Simulation summary

According to HSE06+D3, BrClPt [#14] has a volume per atom of 24.1 Å³/atom.
According to r²SCAN+rVV10, Ti4Ta5C8F2 [P-3m1] has a volume per atom of 11.2 Å³/atom.
According to DFT-r2SCAN, TaNbN3 [Pnma] has a volume per atom of 10.0 Å³/atom.
According to DFT-r2SCAN, CrH6Ti2 [#225] has a volume per atom of 6.7 Å³/atom.
At the DFT-r2SCAN level, AgHg3La2 [#191] shows a volume per atom of 26.0 Å³/atom.
According to r²SCANh, alpha-MgH2 [P42/mnm] has a volume per atom of 10.0 Å³/atom. Experiment gives MgH2 (P42/mnm) a volume of 10.27 Å³/atom (diffraction).
According to DFT-HSE06, Be4Br3F5 [#1] has a volume per atom of 18.4 Å³/atom.
According to DFT-r2SCAN, iron dinitride [#58] (nonmagnetic calculation) has a volume per atom of 7.5 Å³/atom.